We ran optB88-vdW on Ti2CuH2 in I4/mmm and found that its density of states within about 0.2 eV of the Fermi level is 0.670 states/eV per atom. When neutral Ga on the Cu site (next to 8 Cu and 4 Ga) in AuCu5Ga2 in I4/mmm (32-atom host supercell, chemical potentials taken from the elemental phases) is calculated with HSE06 (remark: doubtful: it includes the strain energy of another functional's geometry), the formation energy is 0.0 eV. When Zr substituting for Y in YCo2Ga2 in Cmme (1 out of 6) is calculated with vdW-DF-cx (remark: doubtful: it includes the strain energy of another functional's geometry), the substitution energy is 0.7 eV. We ran r2SCAN on the (110) surface of Ti3Fe2Ga in P4/mmm (4.1 Å thick) and found that its surface energy is 2.1 J/m². We ran HSE06 on the (010) surface of La3PdGe3 in Imm2 (10.8 Å thick) and found that its computed band gap is 0.0 eV. When neutral Rh on the Ni site in LaRhNiGa2 in P4/nmm (30-atom host supercell) is calculated with MS-B86bl, the density of states within about 0.4 eV of the Fermi level is 0.565 states/eV per atom. We ran r2SCAN on the (001) surface of CmAs in Fm-3m (5.8 Å thick) and found that its work function is 3.5 eV. When Sb substituting for Se in CrSeI in P21/m (1 out of 8) is calculated with SCAN+rVV10, the net spin moment of the cell is 23 μB and the largest spin moment on one atom is 3.157 μB. When a neutral In vacancy (site 1 of 2) in CdIn2SeTe3 in P1 (35-atom cell) is calculated with r2SCAN, the mean outward shift of the defect site's first shell of neighbours is -0.356 Å and the largest shift of a host atom is 1.461 Å. When Zr substituting for Al in paraelectric BaAl2O4 (1 out of 12) is calculated with r2SCAN+D3(BJ)-ATM, the substitution energy is 1.8 eV. When Zr3Ti3GeSi2 in P31m is calculated with TASK, the density of states within about 0.4 eV of the Fermi level is 0.591 states/eV per atom. When Co2Pd3Ni2 in R3m is calculated with PBEsol (remark: without LO-TO splitting), the highest zone-center phonon frequency is 288 cm⁻¹. We ran HSE06 on a neutral S monovacancy in ordered SnS0.75SeTe0.25 in R3m (24-atom host supercell, chemical potentials taken from the elemental phases) (remark: doubtful: it includes the strain energy of another functional's geometry) and found that its formation energy is 1.3 eV. When ordered MgGeP0.5Sb1.5 in C2 is calculated with PET-OMat-S (machine-learned potential), the shear modulus (Hill average) is 20.36 GPa, the Young's modulus (Hill average) is 52.74 GPa, the highest zone-centre vibration of the computed cell is 333.5 cm⁻¹, the Poisson's ratio (Hill average) is 0.295, the longitudinal speed of sound in a polycrystal is 4.114 km/s and the transverse speed of sound in a polycrystal is 2.218 km/s. We ran MS-B86bl on neutral Zn on the In site in ZrRhZnIn in F-43m (32-atom host supercell) and found that its density of states within about 0.4 eV of the Fermi level is 0.454 states/eV per atom. We ran r2SCAN on the (11-20) surface of ordered InP0.6As0.4 in R-3m (7.8 Å thick) and found that its computed band gap is 0.0 eV. Experimentally, InP0.6As0.4 (alloy, F-43m) has a band gap of 0.93 eV (film, 4 K, photoluminescence). When SrMg3C8 in Cm is calculated with PBEsol, the volume is 14 Å³ per atom. When Pb substituting for In (site 1 of 2) in ZnIn2MnO6 in R3 (1 out of 8) is calculated with evGW@r2SCAN (remark: doubtful), the computed widest gap near the Fermi level is 1.541 eV. When the (100) surface of ZrIrCu in Cmcm (8.4 Å film) is calculated with LDA (remark: doubtful: it includes the strain energy of another functional's geometry), the surface energy is 2.6 J/m². We ran vdW-DF-cx on Ga substituting for Fe (next to 8 Fe) in D03 Fe3Al (Ga doping level: 16.7%) (remark: doubtful: the cells may differ in a second way, such as a distortion that only some of them made, so their differences needn't come from the stated change) and found that its density of states within about 0.4 eV of the Fermi level is 1.027 states/eV per atom, its spin polarisation near the Fermi level is -48.04 %, its net spin moment of the cell is 9.766 μB and its largest spin moment on one atom is 2.517 μB. When the (010) surface of Ca2Pd2Bi in C2/c (5.6 Å film) is calculated with r2SCAN+SOC, the work function is 3.5 eV. We ran vdW-DF2 on a neutral In monovacancy (3-fold site) in La3Rh2In3 in P-1 (32-atom host supercell, chemical potentials taken from the elemental phases) (remark: doubtful: it includes the strain energy of another functional's geometry) and found that its formation energy is 0.8 eV. When Ti3FeRh2 in P4/mmm is calculated with MACE-MPA-0 (machine-learned potential), the elastic constant C44 is 52.80 GPa, the Poisson's ratio (Hill average) is 0.370, the longitudinal speed of sound in a polycrystal is 5.483 km/s, the transverse speed of sound in a polycrystal is 2.487 km/s and the elastic Debye temperature is 343.5 K. When a (110) slab of Hf3RuZn2 (approximately 9 Å thick, with Co on the outermost Ru sites) is calculated with HSE06, the computed band gap is 0.0 eV.